Task: estimate the HSE06 result for the (010) Cu5Ag surface in Cmmm (10.9 Å film) (remark: doubtful: it includes the strain energy of another functional's geometry).
Answer: surface energy 1.40 J/m2

Task: estimate the TASK result for the Nb_{Hf} defect in a sheet of HfSHBr (1 in 9) (remark: doubtful).
Answer: work function 5.24 eV

Task: estimate the r2SCAN result for the (0001) Cu7Pd2 surface in P-31m (12.5 Å film).
Answer: mean distance to the nearest neighbour 2.554 Å, distance between the film's outermost nuclei 10.48 Å and shortest distance between two atoms 2.492 Å

Q: What does r2SCAN+rVV10 give for the (001) surface of TaO2 in P21/c (10.1 Å film)?
A: The electron affinity is 3.74 eV.

Q: What does GAM give for a (010) film of MgCdZnTe3 (about 9 Å thick (on the ordered crystal's own axes), with Se for the outermost Te)?
A: The computed band gap is 1.67 eV.

Q: What does LDA give for a (110) film of Sc2PtPd (about 9 Å thick, with Ru for the outermost Pd) (remark: doubtful)?
A: The density of states within about 0.2 eV of the Fermi level is 0.616 states/eV per atom.

Task: estimate the PBEsol result for the (100) AlAu3Pd4 surface in I4/mmm (10.2 Å film).
Answer: work function 5.16 eV

Q: What does HSE06 give for the (110) Al2SiS surface in I-42d (3.9 Å film)?
A: The electron affinity is 3.61 eV.

Task: estimate the HSE06 result for Zn3Cd2S3Se2 in R3m.
Answer: computed band gap 1.72 eV

Task: estimate the LDA result for BiSnTi4N2 in P-6m2.
Answer: density of states within about 0.2 eV of the Fermi level 0.621 states/eV per atom

Measurements on undoped GaSe (R3m) find a band gap of 2.0 eV.
Q: What does AK13 give for Rh substituting for Ga (site 1 of 2) in gamma-GaSe in R3m (1 in 14)?
A: The computed widest gap near the Fermi level is 0.821 eV and the computed gap between filled and empty levels is 0.821 eV.

Task: estimate the HSE06 result for the neutral Ba_{La} defect in RuLa2BaO6 in R-3 (40-atom cell) (remark: doubtful).
Answer: computed widest gap near the Fermi level 1.441 eV

Q: What does PET-OMAD-S (machine-learned potential) give for ZrHf3C2N2 in C2/m?
A: The formation energy is -1.54 eV/atom.

Task: estimate the LDA result for Al8Au2Cu2Ca in C2/m (remark: doubtful: it includes the strain energy of another functional's geometry).
Answer: energy of mixing from CaCu4Al8 and CaAu4Al8 in the I4/mmm structure -16.31 meV/atom

Task: estimate the LDA result for Al4La in I4/mmm.
Answer: density of states within about 0.4 eV of the Fermi level 0.499 states/eV per atom

Task: estimate the PBEsol+DMFT result for the neutral V_{Fe} defect in SnCoFe2N in P4/mmm (30-atom cell).
Answer: largest lasting moment of a d shell in the paramagnet 1.211 μB and largest instantaneous moment of a d shell 2.043 μB

Task: estimate the HSE12 result for the neutral V_{Sc} defect in InCoRhSc in F-43m (32-atom cell).
Answer: density of states within about 0.4 eV of the Fermi level 0.218 states/eV per atom

Q: What does PBEsol give for BiAgCs2Br6 in Fm-3m?
A: The formation energy is -1.26 eV/atom.

Task: estimate the r2SCAN result for the (001) Zn2Mg surface in C2/c (9.6 Å film).
Answer: work function 3.82 eV

Task: estimate the MACE-MPA-0 (machine-learned potential) result for the (100) CoRuLaB2 surface in I-4m2 (9.4 Å film).
Answer: surface energy 1.81 J/m2

Task: estimate the r2SCAN result for Nb2TiHfGe2 in I4mm.
Answer: formation energy -0.63 eV/atom

Task: estimate the v2-sregTM result for the (110) half-Heusler NiTiSb surface (6.2 Å film).
Answer: density of states within about 0.2 eV of the Fermi level 0.729 states/eV per atom

Q: What does PBEsol give for AlMoWTi in F-43m?
A: The density of states within about 0.2 eV of the Fermi level is 1.107 states/eV per atom, the mean Fermi velocity is 2.508 10⁵ m/s, the shear modulus (Hill average) is 43.28 GPa, the Young's modulus (Hill average) is 121.3 GPa, the elastic constant C11 is 219.2 GPa and the elastic constant C12 is 197.8 GPa.

Q: What does TPSS give for ZnInScSe3 in P21/m?
A: The computed band gap is 0.95 eV.

Task: estimate the HSE06+D3(BJ) result for the Sn_{Ga} defect (site 1 of 4) in Ga4In4SSe7 in Cm (1 in 8) (remark: doubtful: it includes the strain energy of another functional's geometry).
Answer: substitution energy 1.60 eV

Q: What does HSE06 give for the Ta_{Ca} defect (site 2 of 3) in Ag3MgCa2 in P-3m1 (1 in 12)?
A: The density of states within about 0.4 eV of the Fermi level is 0.462 states/eV per atom.

Q: What does r2SCAN+rVV10 give for the Ni_{Pt} defect (11-fold site) in SnPt5P in P4/mmm (1 in 20)?
A: The density of states within about 0.4 eV of the Fermi level is 0.356 states/eV per atom.

Task: estimate the PBEsol result for ZnHg7Se2Te4S2 in P1.
Answer: mean distance from Hg to its 4 nearest neighbours 2.750 Å

Q: What does HSE06 give for the (110) CaSrSi surface in F-43m (7.8 Å film)?
A: The ionization energy is 3.37 eV.

Q: What does PBEsol give for the Y_{Ca} defect in CaC2N2S2 in C2/c (25% Y) (remark: doubtful)?
A: The net spin moment of the cell is 0.333 μB and the largest spin moment on one atom is 0.048 μB.

Q: What does mTASK give for Ga2Au6Ca in P-31m?
A: The density of states within about 0.4 eV of the Fermi level is 0.290 states/eV per atom.

Task: estimate the r2SCAN result for B substituting for C (next to 1 Mo and 1 W) in La2WMoC3 in Cm (6.67% B).
Answer: density of states within about 0.4 eV of the Fermi level 0.474 states/eV per atom